In the lab, VCo2Al (Fm-3m) shows an ordered moment of 0.92 μB (for Co). We ran PBEsol on L21 VCo₂Al and found that its density of states within about 0.2 eV of the Fermi level is 0.536 states/eV per atom, its mean Fermi velocity is 2.362 10⁵ m/s, its spin polarisation near the Fermi level is 81.94 % and its largest spin moment on one atom is 0.891 μB.

We ran PBE on GaAlN2 [P3m1] (-2.25% uniaxial strain along [0001], other dimensions held) and found that its lowest optical phonon at the zone centre (negative if imaginary) is 183.3 cm⁻¹.

We ran LDA+SOC on the vanadium ruthenium antimonide VRuSb [F4̄3m] (in the NbRuSb lattice) and found that its bulk modulus is 129 GPa.

Experiment gives FeCl2 (rhombohedral, R-3m) an ordered moment of 4.5 μB (for Fe, neutron diffraction). When the iron chloride FeCl₂ [C2/m] is calculated with PBEsol (remark: not the ground state), the largest spin moment on one atom is 3.353 μB.

When LiPbTiH6 [P42/mmc] is calculated with PBE, the density of states within about 0.4 eV of the Fermi level is 0.291 states/eV per atom and the energy relative to the F-43m order is 33.37 meV/atom.

When CuScO2 [P4/mmm] is calculated with optB88-vdW, the density of states within about 0.2 eV of the Fermi level is 0.298 states/eV per atom and the mean Fermi velocity is 5.187 10⁵ m/s.

When GaP (F-43m) is measured, the volume is 20.24 Å³/atom (diffraction). When wurtzite GaP [P63mc] is calculated with PBEsol, the volume is 20.1 Å³ per atom.

When Ga₂PSb [P4̄m2] (in the In₂PSb lattice) is calculated with PBE (remark: without LO-TO splitting), the highest zone-center phonon is 231 cm⁻¹.

When the gold thallium telluride AuTlTe₂ [I4̄m2] (under biaxial strain of -2.25% in the (001) plane) is calculated with PBEsol+D4 (remark: without LO-TO splitting), the highest zone-center phonon is 145 cm⁻¹.

We ran PET-OMat-S+D3(BJ) (machine-learned potential) on the indium gallium selenide InGa₃Se₄ [P3m1] and found that its elastic constant C44 is 9.93 GPa and its Poisson's ratio (Hill average) is 0.251.

We ran PBE on Zr₂GeO₆ [P3̄m1] and found that its density is 6.099 g/cm³, its mean distance to the nearest neighbour is 2.121 Å, its lattice constant a is 3.569 Å, its lattice constant c is 8.666 Å and its mean distance from the Ge site to its 8 nearest neighbours is 2.117 Å.

Experimentally, unstrained SiO2 (P3221) has a volume of 13.03 Å³/atom (diffraction). When α-quartz SiO2 [P3221] (-0.5% biaxial strain in the (0001) plane) is calculated with PBEsol, the volume is 12.7 Å³ per atom.

As measured, HgCl (I4/mmm) has a formation enthalpy of -63.32 kcal/mol for Hg2Cl2 (298.15 K). We ran r²SCAN+D3(BJ) on the mercury chloride HgCl [I4/mmm] and found that its formation energy is -0.71 eV per atom.

We ran HSE06@PBE on Ga₄NPAs₂ [I4̄] ((001) in-plane biaxial strain of +2%, no out-of-plane cell relaxation) and found that its calculated band gap is 0.90 eV.

We ran PBEsol on the magnesium cadmium zinc oxide MgCdZnO₃ [P3m1] and found that its electron effective mass is 0.20 electron masses.

We ran r2SCAN on the tin lead silicide Sn₂PbSi₅ [Cmm2] (under biaxial strain of -1% in the (001) plane) and found that its longest distance from Pb to its first shell of neighbours is 2.764 Å and its strain normal to the (001) plane is 0.802 %.

When the titanium niobium nitride TiNbN₂ [P6̄m2] is calculated with LDA (remark: doubtful: it includes the strain energy of another functional's geometry), the formation energy is -1.84 eV per atom.

We ran PBEsol on the scandium yttrium aluminum oxide ScYAl₂O₆ [P3̄m1] and found that its lowest optical phonon at the zone centre (negative if imaginary) is 121.2 cm⁻¹.

When PbTiO3 (P4mm) is measured, the volume is 12.68 Å³/atom (298 K, diffraction). We ran r2SCAN on PbTiO3 [Amm2] and found that its volume is 12.6 Å³ per atom.

We ran PBE on PdPt₅ intermetallic [P6̄m2] and found that its density of states within about 0.2 eV of the Fermi level is 1.923 states/eV per atom.

When tetragonal YOCl ((001) in-plane biaxial strain of +3%, no out-of-plane cell relaxation) is calculated with mBJ, the calculated band gap is 5.92 eV.

We ran PBEsol on Pt₄GeSi [C2/m] (under 6 GPa) and found that its volume is 15.4 Å³ per atom.

When In4Al2As5Sb [P1] is calculated with PBEsol (remark: doubtful: it relaxed to a cell whose proportions differ from the given one's by over 8%; without LO-TO splitting), the highest zone-center phonon is 320 cm⁻¹.

Experimentally, unstrained CoAl (Pm-3m) has a band gap of 0 eV (metallic, no gap). We ran PW91 on CoAl intermetallic [P2₁3] (in the CoSi lattice) and found that its calculated band gap is 0.00 eV.